First-principles data

Calculations on C9H11NO3 (space group P1) (at 1 GPa) with HSE06+D3(BJ) yield a calculated minimum direct energy gap of 4.596 eV.
Calculations on Au (space group Fm-3m) (-2.4% [110] uniaxial strain) with EAM (force field) yield a mean atomic volume of 16.9 Å^3/atom. In experiments on unstrained Au (Fm-3m), the volume is 16.96 Å³/atom (diffraction).
Calculations on double perovskite NbCrSr<sub>2</sub>O<sub>6</sub> (without spin polarization) with DFT (PBEsol) yield a total energy with respect to the ferromagnetically initialized calculation of 807.7 meV per Cr atom.
Calculations on La2ScNi9 (space group R-3m) with SevenNet-0 (machine-learned potential) yield a Voigt–Reuss–Hill shear modulus of 38.14 GPa, a Young's modulus (Voigt–Reuss–Hill average) of 104.0 GPa, a c<sub>11</sub> of 177.9 GPa, a c<sub>12</sub> of 105.7 GPa, a c<sub>13</sub> of 90.12 GPa and a c<sub>33</sub> of 216.3 GPa.
With DFT (PBEsol), we obtain for Pt2Si (space group I4/mmm) (-2% uniaxial strain along [110]) a DOS within ~0.2 eV of E<sub>F</sub> of 0.239 states/eV per atom, a ⟨v<sub>F</sub>⟩ of 11.03 10⁵ m/s, an E(ε) − E(0) of 7.388 meV atom⁻¹ and a σ<sub>uniaxial</sub> (tensile > 0) of -7.937 GPa.
With r2SCAN meta-GGA, we obtain for Sn<sub>7</sub>S<sub>5</sub>Se<sub>2</sub> (space group C2/m) (cell parameters taken from Pb<sub>7</sub>S<sub>5</sub>Se<sub>2</sub>) a mean distance to the closest neighbouring atom of 2.838 Å and a mean bond length between the Sn site and its 6 nearest neighbours of 3.021 Å.
With optB86b-vdW, we obtain for C<sub>8</sub>H<sub>18</sub>N<sub>2</sub>O<sub>4</sub> (space group C2/m) (external pressure of 4 GPa) (remark: doubtful) a hole effective mass (harmonic mean over directions) of 2.057 m0.
With SG4, we obtain for Cu<sub>4</sub>KRbCl<sub>4</sub>I<sub>2</sub> (space group Pm) (remark: doubtful) a hole effective mass (harmonic mean over directions) of 2.721 m0.